With PBE+D4, we obtain for As2SeTe2 (R3m, no. 160) a Hill-averaged shear modulus GH of 32.31 GPa, an E_Hill of 79.93 GPa, an energy per atom referenced to the C2/m structure of -52.86 meV/atom and a νH of 0.237.

With DFT-PBE, we obtain for B2 ScRu (Pm-3m) (-2.4% uniaxial strain along [001]) a crystal density of 7.418 g/cm^3, an avg. NN distance rNN of 2.770 angstrom, a shortest bond length from Ru to its first coordination sphere of 2.770 angstrom, a longest Ru bond length in the first coordination shell of 2.770 angstrom and a mean ε_trans of 0.665 %. Measurements on unstrained ScRu (B2, Pm-3m) find a density of 7.4 g/cm³.

With DFT-PBE, we obtain for Ni6Si4P (P21/m, no. 11) a lattice constant a of 5.798 angstrom, a length of lattice vector b of 3.172 angstrom, a c lattice constant of 14.57 angstrom and a lattice angle β of the conventional cell of 93.70 deg.

Calculations on AlHf2VO8 (I-4) with DFT-HSE06 yield a calculated smallest direct gap of 3.166 eV.

Calculations on Sc5Al2N7 (R-3m, no. 166) with PET-MAD-S 1.6 (machine-learned potential) yield a volume per atom of 10.4 Å^3/atom.

Calculations on ScInN2 (P4/mmm, no. 123) (external pressure of 4.5 GPa) with DFT-PBE yield a volume per atom of 12.0 Å^3/atom.

With CHGNet 0.3.0 (machine-learned potential), we obtain for barium chloride (P-62m, no. 189) (under uniaxial strain of -3% in the [0001] direction) a volume per atom of 30.1 Å^3/atom. In the lab, unstrained BaCl2 (Fm-3m) shows a volume of 32.95 Å³/atom (diffraction).

Calculations on cubic RbCdF3 (Pm-3m) with PBE+D3(BJ) (remark: without LO-TO splitting) yield a highest-frequency Γ mode without LO–TO splitting of 404 cm⁻¹.

Calculations on monoclinic sodium carbonate with DFT-PBEsol (remark: doubtful) yield a hole effective mass (harmonic mean over directions) of 2.984 m0.

Calculations on Fe3Pt2Ni3 (P4mm, no. 99) with DFT-PBE yield an E_f of -0.14 eV per atom.

Calculations on a freestanding sheet of HfZrMoSe6 with DFT-HSE06 (remark: doubtful: the k-mesh, or the interpolation on it, may be too coarse) yield a net spin moment of 0.25 Bohr magnetons per atom.

With PBE+D3(BJ), we obtain for WReS2Se2 (P-6m2, no. 187) ((11-20) in-plane biaxial strain of +0.8%) a near-Fermi-level density of states (DOS, window half-width ≈ 0.2 eV) of 0.380 states/eV per atom, a total energy per atom referenced to zero strain of 0.878 meV/atom and a half-trace of the in-plane stress tensor (compression negative) of 1.148 GPa.